Compound, Symmetry, System, Functional, Remark, Result, lab value
SnK2As2, Ibam, under uniaxial strain of -0.8% in the [010] direction, PBEsol, -, "directional harmonic mean hole mass ⟨1/m_h*⟩⁻¹ 1.213 m₀; strain-induced change in total energy 0.166 meV/atom; σ (uniaxial, tension positive) -0.190 GPa", -
Co2Cu2TeO6, C2/m, -, LDA+U, -, largest local magnetic moment (spin contribution) 2.619 Bohr magnetons, -
CuY4O7, C2/m, -, PBEsol, -, Θ_D (elastic) 446.8 K, -
In3Pu, Pm-3m, -, HSE12s, not the ground state; doubtful, "near-Fermi-level density of states (DOS, window half-width ≈ 0.2 eV) 1.542 states/eV per atom; near-E_F spin polarization 66.99 %; largest local magnetic moment (spin contribution) 5.108 Bohr magnetons", -
Sc6Bi2SbTe3, C2/m, -, HSE06, doubtful: it includes the strain energy of another functional's geometry, ΔH_f -1.12 eV per atom, -
Mo7Ta, P4/mmm, under uniaxial strain of -0.8% in the [110] direction, r2SCAN, -, V/N 15.9 Å³ per atom, -
B6As, R-3m, -, PBEsol, -, calculated lowest direct band-gap energy E_dir 2.658 eV, "B6As (R-3m): smallest direct gap 3.46 eV (film, room-temperature spectroscopic ellipsometry)"
CdSc2, I4/mmm, -, MACE-MPA-0 (machine-learned potential), -, polycrystalline shear modulus in the Voigt-Reuss-Hill approximation 28.34 GPa; E_Hill 71.54 GPa; elastic tensor component C11 77.63 GPa; elastic tensor component C12 18.98 GPa; elastic tensor component C13 49.31 GPa; elastic tensor component C33 77.01 GPa, -